{"compound": "Al3 Ga1 N4", "space_group": "I-42m", "system": "(100) biaxial strain, ε∥ = -4.5%, ε⊥ = 0", "method": "GLLB-SC", "computed E_gap [eV]": 5.82, "experiment": "Al0.75Ga0.25N (alloy, wurtzite, P63mc): band gap = 5.25 eV (film, 300 K, deep-UV photoluminescence)"}
{"compound": "zinc-blende GaP", "space_group": "F-43m", "system": "+1.5% biaxial strain in the (001) plane, other dimensions held", "method": "PBE+rVV10L", "remark": "doubtful: the k-points may have missed a band edge, or a crossing of bands", "electron effective mass m* [m_e]": 0.09, "experiment": "GaP (F-43m): electron mass = 0.25 m_e (n-type, cyclotron mass, B along [100], pulsed-field cyclotron resonance)"}
{"compound": "O8 Sn3 W1", "space_group": "Immm", "method": "DFT-PBE", "ΔHf [eV atom⁻¹]": -1.63}
{"compound": "D022 tantalum trialuminide", "method": "DFT-PBEsol", "resistivity–mean free path product in the basal plane [10⁻¹⁶ Ω m²]": 56.79, "out-of-plane (c-axis) ρλ product [10⁻¹⁶ Ω m²]": 40.62}
{"compound": "Ag1 Mo3", "space_group": "Pm-3m", "method": "PW91", "D(E) averaged from about 0.2 eV below to about 0.2 eV above EF [states/eV per atom]": 0.606, "mean Fermi velocity ⟨vF⟩ [10⁵ m/s]": 6.392}
{"compound": "Al1 As1 B1 N1", "space_group": "R3m", "system": "[0001] axis strained uniaxially by -3%", "method": "GW (G0W0 from PBE)", "computed minimum direct band gap [eV]": 1.878}
{"compound": "ZrVB2", "space_group": "P4/mmm", "system": "on the lattice of ZrVC2", "method": "DFT-PBEsol", "average nearest-neighbor distance [Å]": 2.189, "average B-site bond length (6 nearest neighbors) [Å]": 2.212}
{"compound": "Ca1 Ga1 H1 Sn1", "space_group": "P3m1", "method": "DFT (LDA)", "computed E_gap [eV]": 0.19}
{"compound": "As1 In4 P3", "space_group": "P-4m2", "method": "GFN1-xTB (tight binding)", "mean atomic volume [A^3/atom]": 26.9}
{"compound": "Cd1 S2 Zn1", "space_group": "P-4m2", "system": "biaxially strained by +1.2% in the (001) plane", "method": "LDA+U", "computed E_gap [eV]": 1.41}
{"compound": "AlB2-type TiB2", "space_group": "P6/mmm", "method": "DFT-r2SCAN", "c33 [GPa]": 469.6, "c44 [GPa]": 266.3, "free-carrier plasma energy in the c direction [eV]": 3.506, "(ρλ)_avg over directions [10⁻¹⁶ Ω m²]": 23.01, "resistivity–mean free path product in the basal plane [10⁻¹⁶ Ω m²]": 21.18, "out-of-plane (c-axis) ρλ product [10⁻¹⁶ Ω m²]": 27.82, "experiment": "C33 = 440 GPa (hexagonal, single crystal, 298 K), C44 = 262.6 GPa (single crystal, 300 K)"}
{"compound": "KYS2", "space_group": "R-3m", "method": "SevenNet-l3i5+D3(BJ) (machine-learned potential)", "mean atomic volume [A^3/atom]": 25.2, "experiment": "volume = 25.54 Å³/atom (293 K, diffraction)"}
{"compound": "cristobalite-type boron arsenate", "system": "at a pressure of 3 GPa", "method": "DFT-r2SCAN", "mean atomic volume [A^3/atom]": 10.9, "experiment": "BAsO4 (I-4) at ambient pressure: volume = 11.26 Å³/atom (diffraction)"}
{"compound": "Al1 B1 P1 Sb1", "space_group": "P3m1", "method": "DFT (LDA)", "remark": "without LO-TO splitting", "ω_max(Γ) [cm⁻¹]": 677}
{"compound": "Ag2 Au1 Sn1", "space_group": "P-6m2", "method": "DFT-r2SCAN", "ΔHf [eV atom⁻¹]": 0.11}
{"compound": "akimotoite (MgSiO3)", "space_group": "R-3", "method": "DFT-PBEsol", "c33 [GPa]": 352.2, "c44 [GPa]": 102.8, "Poisson's ratio from the Hill-averaged bulk and shear moduli": 0.242, "isotropic aggregate VP [km/s]": 9.901, "transverse acoustic velocity vT in polycrystalline form [km/s]": 5.773, "Debye temperature from elastic constants [K]": 922.2, "experiment": "C33 = 382 GPa (ilmenite structure, 298 K), C44 = 106 GPa (ilmenite, single crystal), Poisson's ratio = 0.24 (akimotoite), longitudinal speed of sound = 10.11 km/s (ilmenite, 298 K, isotropic aggregate (VRH)), transverse speed of sound = 5.89 km/s (akimotoite), Debye temperature = 943 K (ilmenite, 298 K, from elastic constants, from room-temperature elastic moduli)"}